When a (11-20)-oriented surface of CsNaPH (No. 156) (slab thickness = 5.1 Å) is calculated with r²SCAN, the electron affinity is 1.2 eV.
When an atomically thin sheet of SnPtSSe₃ (No. 8) (1L nanosheet) is calculated with r2SCAN+rVV10 (remark: doubtful), the electron affinity is 4.8 eV.
We ran r²SCAN on a (110)-oriented surface of AgP₃O₈ (No. 12) (slab thickness = 4.1 Å) and found that its electron affinity is 3.4 eV.
We ran HSE06 on the (110) surface of MgZnS2 (Pmn21) (10.1 Å film) and found that its electron affinity is 3.0 eV.
When the (110) surface of Li2CaBr4 (C2/m) (16.2 Å film) is calculated with TASK, the electron affinity is 1.0 eV.
We ran PBEsol on a (100)-oriented surface of ordered Hg₀.₆Zn₀.₄Te (No. 119) (slab thickness = 8.9 Å) and found that its electron affinity is 4.1 eV.
When a (110)-oriented surface of Y₂Sc₂AlN₅ (No. 12) (slab thickness = 12.1 Å) is calculated with PBEsol, the electron affinity is 2.2 eV.
When a (100)-oriented surface of In₂AlNAs₂ (No. 119) (slab thickness = 4.0 Å) is calculated with LDA, the electron affinity is 4.5 eV.
We ran PBEsol on the (100) surface of TlInF3 (I4/mmm) (6.5 Å film) and found that its electron affinity is 3.6 eV.
When a sheet of Ag2RuBr6 (R-3) (1 layer) is calculated with HSE06+D3(BJ), the electron affinity is 6.2 eV.
When an atomically thin sheet of Mn₂SnS₆ (No. 12) (2-layer) is calculated with rVV10, the electron affinity is 6.0 eV.
We ran PBEsol on a (11-20)-oriented surface of BiSF (No. 186) (slab thickness = 8.1 Å) and found that its electron affinity is 3.7 eV.
Experimentally, MoTe2 (P63/mmc) has an electron affinity of 4.14 eV (film, 5.6 nm, UPS valence edge combined with the Tauc gap). We ran HSE06 on an atomically thin sheet of MoTe₂ (No. 187) (1L nanosheet) and found that its electron affinity is 3.7 eV.
We ran PBEsol on a (100)-oriented surface of GaAl₂PSb₂ (No. 44) (slab thickness = 6.3 Å) and found that its electron affinity is 5.0 eV.
When a (010)-oriented surface of ordered Cs₀.₅K₀.₅C (No. 62) (slab thickness = 8.8 Å) is calculated with HSE06, the electron affinity is 0.7 eV.
We ran LDA on an atomically thin sheet of AlPSiS (No. 156) (1L nanosheet) (remark: doubtful) and found that its electron affinity is 4.6 eV.
When a (11-20)-oriented surface of CrCdO₆I (No. 149) (slab thickness = 5.1 Å) is calculated with PBEsol (remark: not the ground state), the electron affinity is 5.2 eV.
We ran r2SCAN+rVV10 on a sheet of Mo2SSe2Te (Cm) (3 layers) (remark: doubtful) and found that its electron affinity is 3.6 eV.
When a sheet of HfSe3 is calculated with LDA, the electron affinity is 5.0 eV.
When a (010)-oriented surface of ordered InP₀.₄As₀.₄Sb₀.₂ (No. 8) (slab thickness = 8.6 Å) is calculated with HSE06, the electron affinity is 3.7 eV.
We ran optB88-vdW on a (100)-oriented surface of Ca₂SnO₄ (No. 55) (slab thickness = 5.7 Å) and found that its electron affinity is 3.6 eV.
When the (100) surface of BaSrPtO3 (C2/m) (19.4 Å film) is calculated with SCAN+rVV10, the electron affinity is 1.4 eV.
When a (100)-oriented surface of Ca₂MgSe₃ (No. 71) (slab thickness = 4.0 Å) is calculated with r²SCAN, the electron affinity is 2.3 eV.
When a sheet of At2Br is calculated with optB88-vdW, the electron affinity is 5.3 eV.
We ran SCAN+rVV10 on a sheet of MgSb2F8 (C2/m) (1 layer) and found that its electron affinity is 1.3 eV.
When a (010)-oriented surface of BaAgBiTe₃ (No. 11) (slab thickness = 6.8 Å) is calculated with HLE16, the electron affinity is 4.3 eV.
When a (100)-oriented surface of MgSeO₄ (No. 82) (slab thickness = 5.4 Å) is calculated with LDA, the electron affinity is 4.6 eV.
Measurements on ZnTe (F-43m) find an electron affinity of 3.5 eV (300 K). When a (11-20)-oriented surface of ZnTe (No. 181) (slab thickness = 11.4 Å) is calculated with HISS, the electron affinity is 4.1 eV.
When a (100)-oriented surface of ordered CdS₀.₈Te₀.₂ (No. 119) (slab thickness = 8.5 Å) is calculated with HSE12, the electron affinity is 3.8 eV.
When Te substituting for S (site 4 of 4) in a sheet of Hf3TiS4Se4 (1 in 12) is calculated with optB88-vdW, the electron affinity is 5.5 eV.
When a (111)-oriented surface of Ca₂RuH₆ (No. 225) (slab thickness = 4.1 Å) is calculated with HSE12s, the electron affinity is 0.8 eV.
When a (010)-oriented surface of PbCdSn₂Te₄ (No. 12) (slab thickness = 4.4 Å) is calculated with HSE06, the electron affinity is 3.6 eV.